According to r2SCAN, ReP3 (space group Pnma) has an energy of the next band above the CBM at the same k-point, relative to the CBM of 0.16 eV, a smallest energy separation to the next band among states near the valence band maximum of 0.00 eV, a smallest principal effective mass of holes of 0.39 m0, a mh* along the heaviest direction of 0.84 m0, a magnitude of the exchange splitting of the valence band edge of 0.00 eV and an energy separation between the highest and second-highest valence bands at the VBM k-point of 0.06 eV.
According to r2SCAN, Sc3In5O12 (space group Ia-3d) has an energy of the next band above the CBM at the same k-point, relative to the CBM of 1.59 eV, a smallest energy separation to the next band among states near the valence band maximum of 0.00 eV, a smallest principal effective mass of holes of 3.71 m0, a mh* along the heaviest direction of 3.71 m0, a magnitude of the exchange splitting of the valence band edge of 0.00 eV and an energy separation between the highest and second-highest valence bands at the VBM k-point of 0.00 eV.
According to r2SCAN, beta-HfMo2O8 (space group C2/c) has an energy of the next band above the CBM at the same k-point, relative to the CBM of 0.30 eV, a smallest energy separation to the next band among states near the valence band maximum of 0.00 eV, a smallest principal effective mass of holes of 2.48 m0, a mh* along the heaviest direction of 7.01 m0, a magnitude of the exchange splitting of the valence band edge of 0.00 eV and an energy separation between the highest and second-highest valence bands at the VBM k-point of 0.06 eV.
At the r²SCAN+rVV10 level, BaCdF4 (space group Cmc21) shows an energy of the next band above the CBM at the same k-point, relative to the CBM of 2.43 eV, a smallest energy separation to the next band among states near the valence band maximum of 0.00 eV, a smallest principal effective mass of holes of 0.75 m0, a magnitude of the exchange splitting of the valence band edge of 0.00 eV and an energy separation between the highest and second-highest valence bands at the VBM k-point of 0.03 eV.
According to r²SCAN+rVV10, Sn2Sb2Te4S (space group P-3m1) has an energy of the next band above the CBM at the same k-point, relative to the CBM of 0.28 eV, a smallest energy separation to the next band among states near the valence band maximum of 0.61 eV, a smallest principal effective mass of holes of 0.08 m0, a mh* along the heaviest direction of 0.19 m0, a magnitude of the exchange splitting of the valence band edge of 0.00 eV and an energy separation between the highest and second-highest valence bands at the VBM k-point of 0.79 eV.
At the r2SCAN level, CdTe shows an energy of the next band above the CBM at the same k-point, relative to the CBM of 3.92 eV, a smallest energy separation to the next band among states near the valence band maximum of 0.00 eV, a smallest principal effective mass of holes of 0.60 m0, a mh* along the heaviest direction of 0.60 m0, a magnitude of the exchange splitting of the valence band edge of 0.00 eV and an energy separation between the highest and second-highest valence bands at the VBM k-point of 0.00 eV. Experimentally, it has a hole mass of 0.72 mₑ (of the heavy hole).
According to r²SCAN+rVV10, Y2MoTe3O12 (space group Pnma) has an energy of the next band above the CBM at the same k-point, relative to the CBM of 0.02 eV, a smallest energy separation to the next band among states near the valence band maximum of 0.00 eV, a smallest principal effective mass of holes of 1.46 m0, a mh* along the heaviest direction of 13.67 m0, a magnitude of the exchange splitting of the valence band edge of 0.00 eV and an energy separation between the highest and second-highest valence bands at the VBM k-point of 0.04 eV.
According to r2SCAN, ordered In0.75Ga1.25O3 (space group Ia-3d) has an energy of the next band above the CBM at the same k-point, relative to the CBM of 2.65 eV, a smallest energy separation to the next band among states near the valence band maximum of 0.00 eV, a smallest principal effective mass of holes of 8.01 m0, a mh* along the heaviest direction of 8.01 m0, a magnitude of the exchange splitting of the valence band edge of 0.00 eV and an energy separation between the highest and second-highest valence bands at the VBM k-point of 0.02 eV.
At the r2SCAN level, TcP3 (space group Pnma) shows an energy of the next band above the CBM at the same k-point, relative to the CBM of 0.28 eV, a smallest energy separation to the next band among states near the valence band maximum of 0.00 eV, a smallest principal effective mass of holes of 0.81 m0, a mh* along the heaviest direction of 1.38 m0, a magnitude of the exchange splitting of the valence band edge of 0.00 eV and an energy separation between the highest and second-highest valence bands at the VBM k-point of 0.03 eV.
At the r²SCAN+rVV10 level, SrLu2Se4 (space group Pnma) shows an energy of the next band above the CBM at the same k-point, relative to the CBM of 0.69 eV, a smallest energy separation to the next band among states near the valence band maximum of 0.06 eV, a smallest principal effective mass of holes of 0.31 m0, a mh* along the heaviest direction of 1.98 m0, a magnitude of the exchange splitting of the valence band edge of 0.00 eV and an energy separation between the highest and second-highest valence bands at the VBM k-point of 0.21 eV.
At the r2SCAN level, InNbO4 (space group P2/c) shows an energy of the next band above the CBM at the same k-point, relative to the CBM of 0.47 eV, a smallest energy separation to the next band among states near the valence band maximum of 0.01 eV, a smallest principal effective mass of holes of 2.15 m0, a mh* along the heaviest direction of 3.12 m0, a magnitude of the exchange splitting of the valence band edge of 0.00 eV and an energy separation between the highest and second-highest valence bands at the VBM k-point of 0.25 eV.
At the r2SCAN level, chalcopyrite AgGaTe2 shows an energy of the next band above the CBM at the same k-point, relative to the CBM of 1.49 eV, a smallest energy separation to the next band among states near the valence band maximum of 0.10 eV, a smallest principal effective mass of holes of 0.27 m0, a mh* along the heaviest direction of 0.54 m0, a magnitude of the exchange splitting of the valence band edge of 0.00 eV and an energy separation between the highest and second-highest valence bands at the VBM k-point of 0.17 eV.
At the r²SCAN+rVV10 level, Cs2NaSbCl6 double perovskite shows an energy of the next band above the CBM at the same k-point, relative to the CBM of 1.01 eV, a smallest energy separation to the next band among states near the valence band maximum of 1.23 eV, a smallest principal effective mass of holes of 2.48 m0, a mh* along the heaviest direction of 2.48 m0, a magnitude of the exchange splitting of the valence band edge of 0.00 eV and an energy separation between the highest and second-highest valence bands at the VBM k-point of 1.56 eV.
At the r2SCAN level, MgAl2GeN4 (space group Pmn21) shows an energy of the next band above the CBM at the same k-point, relative to the CBM of 2.12 eV, a smallest energy separation to the next band among states near the valence band maximum of 0.05 eV, a smallest principal effective mass of holes of 0.49 m0, a mh* along the heaviest direction of 4.17 m0, a magnitude of the exchange splitting of the valence band edge of 0.00 eV and an energy separation between the highest and second-highest valence bands at the VBM k-point of 0.14 eV.
According to r²SCAN+rVV10, Li2HgSnSe4 (space group I-42m) has an energy of the next band above the CBM at the same k-point, relative to the CBM of 2.07 eV, a smallest energy separation to the next band among states near the valence band maximum of 0.00 eV, a smallest principal effective mass of holes of 0.78 m0, a mh* along the heaviest direction of 0.97 m0, a magnitude of the exchange splitting of the valence band edge of 0.00 eV and an energy separation between the highest and second-highest valence bands at the VBM k-point of 0.00 eV.
According to r2SCAN, perovskite SrHfS3 (space group Pnma) has an energy of the next band above the CBM at the same k-point, relative to the CBM of 0.01 eV, a smallest energy separation to the next band among states near the valence band maximum of 0.00 eV, a smallest principal effective mass of holes of 0.50 m0, a mh* along the heaviest direction of 0.88 m0, a magnitude of the exchange splitting of the valence band edge of 0.00 eV and an energy separation between the highest and second-highest valence bands at the VBM k-point of 0.04 eV.
At the r2SCAN level, Mg2Sn2As3P (space group C2) shows an energy of the next band above the CBM at the same k-point, relative to the CBM of 0.67 eV, a smallest energy separation to the next band among states near the valence band maximum of 0.04 eV, a smallest principal effective mass of holes of 0.28 m0, a mh* along the heaviest direction of 1.29 m0, a magnitude of the exchange splitting of the valence band edge of 0.00 eV and an energy separation between the highest and second-highest valence bands at the VBM k-point of 0.11 eV.
At the r²SCAN+rVV10 level, double perovskite Cs2AgAsCl6 (space group Fm-3m) shows an energy of the next band above the CBM at the same k-point, relative to the CBM of 2.28 eV, a smallest energy separation to the next band among states near the valence band maximum of 0.94 eV, a smallest principal effective mass of holes of 0.42 m0, a mh* along the heaviest direction of 0.42 m0, a magnitude of the exchange splitting of the valence band edge of 0.00 eV and an energy separation between the highest and second-highest valence bands at the VBM k-point of 1.04 eV.
At the r2SCAN level, ordered Ge0.25Si0.75O2 (space group P3221) shows an energy of the next band above the CBM at the same k-point, relative to the CBM of 1.50 eV, a smallest energy separation to the next band among states near the valence band maximum of 0.00 eV, a smallest principal effective mass of holes of 5.34 m0, a mh* along the heaviest direction of 27.9 m0, a magnitude of the exchange splitting of the valence band edge of 0.00 eV and an energy separation between the highest and second-highest valence bands at the VBM k-point of 0.08 eV.
According to r2SCAN, ZrW2O8 (space group C2/c) has an energy of the next band above the CBM at the same k-point, relative to the CBM of 0.48 eV, a smallest energy separation to the next band among states near the valence band maximum of 0.00 eV, a smallest principal effective mass of holes of 2.39 m0, a mh* along the heaviest direction of 11.04 m0, a magnitude of the exchange splitting of the valence band edge of 0.00 eV and an energy separation between the highest and second-highest valence bands at the VBM k-point of 0.08 eV.
According to r2SCAN, ordered Ga0.5Al0.5Sb (space group P-4m2) has an energy of the next band above the CBM at the same k-point, relative to the CBM of 0.92 eV, a smallest energy separation to the next band among states near the valence band maximum of 0.00 eV, a smallest principal effective mass of holes of 0.34 m0, a mh* along the heaviest direction of 0.34 m0, a magnitude of the exchange splitting of the valence band edge of 0.00 eV and an energy separation between the highest and second-highest valence bands at the VBM k-point of 0.00 eV.
At the r2SCAN level, ilmenite CdSnO3 (space group R-3) shows an energy of the next band above the CBM at the same k-point, relative to the CBM of 4.56 eV, a smallest energy separation to the next band among states near the valence band maximum of 0.00 eV, a smallest principal effective mass of holes of 2.05 m0, a mh* along the heaviest direction of 6.64 m0, a magnitude of the exchange splitting of the valence band edge of 0.00 eV and an energy separation between the highest and second-highest valence bands at the VBM k-point of 0.22 eV.
At the r²SCAN+rVV10 level, corundum-type In2O3 shows an energy of the next band above the CBM at the same k-point, relative to the CBM of 4.35 eV, a smallest energy separation to the next band among states near the valence band maximum of 0.00 eV, a smallest principal effective mass of holes of 2.65 m0, a mh* along the heaviest direction of 3.97 m0, a magnitude of the exchange splitting of the valence band edge of 0.00 eV and an energy separation between the highest and second-highest valence bands at the VBM k-point of 0.14 eV.
According to r2SCAN, Lu3Sb5O12 (space group I-43m) has an energy of the next band above the CBM at the same k-point, relative to the CBM of 0.17 eV, a smallest energy separation to the next band among states near the valence band maximum of 0.00 eV, a smallest principal effective mass of holes of 6.79 m0, a mh* along the heaviest direction of 6.79 m0, a magnitude of the exchange splitting of the valence band edge of 0.00 eV and an energy separation between the highest and second-highest valence bands at the VBM k-point of 0.23 eV.